| compound | symmetry | method | result | lab value |
|---|---|---|---|---|
| monoclinic BaSI | C2/m | r²SCAN+rVV10 | electron DOS mass mde 2.6 mₑ; NC (300 K) 1.1e+20 cm⁻³; energy of the next conduction band above the lowest one 1.85 eV; hole mass 1.3 mₑ; hole density-of-states effective mass 2.7 mₑ; valence band effective density of states Nv at 300 K 1.1e+20 cm⁻³ | - |
| Ca2MgSi2O7 | P-421m | r2SCAN | shear modulus of elasticity 40.5 GPa; elastic modulus 107 GPa; Poisson's ratio (μ) 0.32; crystallographic density Dx 2.97 g/cm3; bulk modulus 96.7 GPa; universal anisotropy index A^U 0.66 | density 2.944 g/cm³ (akermanite, X-ray), bulk modulus 93.5 GPa (powder, synchrotron X-ray diffraction) |
| monoclinic YSbI6 | C2 | HSE06 | calculated band-gap energy 3.01 eV | - |
| orthorhombic Na3OsN3 | Cmcm | r²SCAN shifted to the HSE06 gap | refractive index na at 589 nm 2.24; refractive index at 589 nm for light polarized along b 2.20; refractive index n in the crystallographic c direction at λ = 589 nm 1.87 | - |
| orthorhombic SrNi2In | Pmma | r2SCAN | cell volume per atom 19.9 Å³ per atom | - |
| SrCmIO6 | P-31c | r2SCAN | absolute value of eQV_zz/h at the iodine nucleus 13.9 MHz; frequency of the uppermost I NQR line 4.17 MHz; O-site Vzz 13.9 ×10²¹ V/m²; O-site field-gradient asymmetry parameter 0.11; absolute value of eQV_zz/h at the oxygen nucleus 8.59 MHz; frequency of the uppermost O NQR line 2.57 MHz | - |
| monoclinic Pt3Zn7 | C2/m | r2SCAN | Re(ε) at 633 nm -11; imaginary part of the dielectric function at 633 nm 10 | - |
| tetragonal AgGa2Al5 | I4/mmm | r2SCAN | interband imaginary permittivity ε″ at 3 eV 9.0; interband imaginary permittivity ε″ at 5 eV 1.8 | - |
| orthorhombic Na2TlIrF8 | Cmmm | r²SCAN + spin-orbit coupling | r²SCAN bandgap including SOC 0.36 eV | - |
| Sr2CaGaO | P4/mmm | r²SCAN+rVV10 | interband imaginary permittivity ε″ at 0.5 eV 8.0; interband imaginary permittivity ε″ at 0.75 eV 7.4; interband imaginary permittivity ε″ at 1 eV 7.4; interband imaginary permittivity ε″ at 1.25 eV 8.8; interband imaginary permittivity ε″ at 1.5 eV 10; interband imaginary permittivity ε″ at 2 eV 9.7 | - |
| monoclinic Mg(NH3)(H5BN)2 | P21/c | r²SCAN + spin-orbit coupling | valence-band spin splitting 0.00 meV; VB spin-splitting coefficient α 0.00 eV Å; conduction-band spin splitting 0.00 meV; conduction-band spin-splitting coefficient α 0.00 eV Å | - |
| cubic TiTaMn2 | Fm-3m | r2SCAN | nearest-neighbour Ta–Mn distance 2.61 Å; nearest-neighbour Ti–Mn distance 2.61 Å | - |
| orthorhombic MgIr3 | Cmmm | r2SCAN | density of states at the Fermi level with spin-orbit coupling 0.82 per eV per atom; spin-orbit-corrected cohesive energy E_coh 5.44 eV per atom | - |
| orthorhombic Gd2NF3 | Ibam | r2SCAN | nearest-neighbour Gd–F distance 2.22 Å; nearest-neighbour Gd–N distance 2.25 Å | - |
| monoclinic HfVSi2O7 | C2 | HSE06 | calculated band-gap energy 3.52 eV | - |
| BaMgBiSb | I4/mmm | r²SCAN+rVV10 | Ba-site Vzz 1.32 ×10²¹ V/m²; Ba-site field-gradient asymmetry parameter 0.00; absolute value of eQV_zz/h at the barium nucleus 7.51 MHz; frequency of the uppermost Ba NQR line 3.75 MHz; Mg-site Vzz 0.12 ×10²¹ V/m²; Mg-site field-gradient asymmetry parameter 0.00 | - |
| LaCrFeC2 | I-4m2 | r2SCAN | ⟨q_Bader⟩(La) 1.48 e; ⟨q_Bader⟩(Cr) 1.06 e; ⟨q_Bader⟩(Fe) 0.53 e; ⟨q_Bader⟩(C) -1.53 e | - |
| monoclinic FeNi4Cu2 | C2/m | r2SCAN | density of states at the Fermi energy 0.86 per eV per atom | - |
| monoclinic Ac2CdCl8 | C2/m | r²SCAN+rVV10 | hole density-of-states effective mass 8.4 mₑ; valence band effective density of states Nv at 300 K 6.1e+20 cm⁻³; energy separation ΔE to the next valence band 0.18 eV | - |
| monoclinic C15H13HgNOS2 | Cc | r²SCAN+rVV10 | nearest-neighbour H–C distance 1.08 Å; nearest-neighbour C–O distance 1.24 Å; nearest-neighbour N–C distance 1.33 Å; minimum C–C interatomic distance 1.37 Å; nearest-neighbour C–S distance 1.73 Å; nearest-neighbour Hg–C distance 2.08 Å | - |
| YZr2Co3 | P4/mmm | r2SCAN | second-order elastic constant C11 214 GPa; second-order elastic constant C12 67.6 GPa; second-order elastic constant C13 61.1 GPa; second-order elastic constant C33 223 GPa; second-order elastic constant C44 57.3 GPa; second-order elastic constant C66 62.2 GPa | - |
| monoclinic NpSnCl5 | P21/m | r²SCAN+rVV10 | energy separation to the next valence band of the same spin 0.10 eV | - |
| tetragonal Cs4SiS4 | P42/nmc | r²SCAN+rVV10 | basal-plane hole effective mass 2.8 mₑ; effective mass of holes in the c direction 1.8 mₑ | - |
| monoclinic PdSbTe4 | P2/m | r²SCAN+rVV10 | density of states at the Fermi energy 0.47 per eV per atom | - |